Simulation summary

Crystal  Space group  Functional  Result  experiment
spinel ZnCr2Se4  -  r2SCAN  volume 20.9 Å³ per atom  -
2H-AlN  -  vdW-DF3-opt2  bulk modulus 199 GPa  bulk modulus = 207.9 GPa (hexagonal)
Mo5Ge3  P63/mcm, No. 193  r2SCAN  volume 15.3 Å³ per atom  -
tetragonal spinel LiZnNbO4  -  HSEsol  volume 10.8 Å³ per atom  volume = 11.07 Å³/atom (293 K, diffraction)
rock-salt SrSe  Fm-3m  r2SCAN+rVV10  volume 30.4 Å³ per atom  volume = 30.23 Å³/atom (diffraction)
Ni3Ti-type TiPd3  -  LAK  volume 15.7 Å³ per atom  TiPd3 (Pm-3m): volume = 13.94 Å³/atom (diffraction)
half-Heusler HoNiSb  -  HSE06, corrected for spin-orbit coupling  formation energy -1.08 eV per atom  -
BaY2ZnO5  Pnma, No. 62  RPBE  static dielectric constant 26.9  static permittivity = 15.4 (ceramic, at 10 GHz)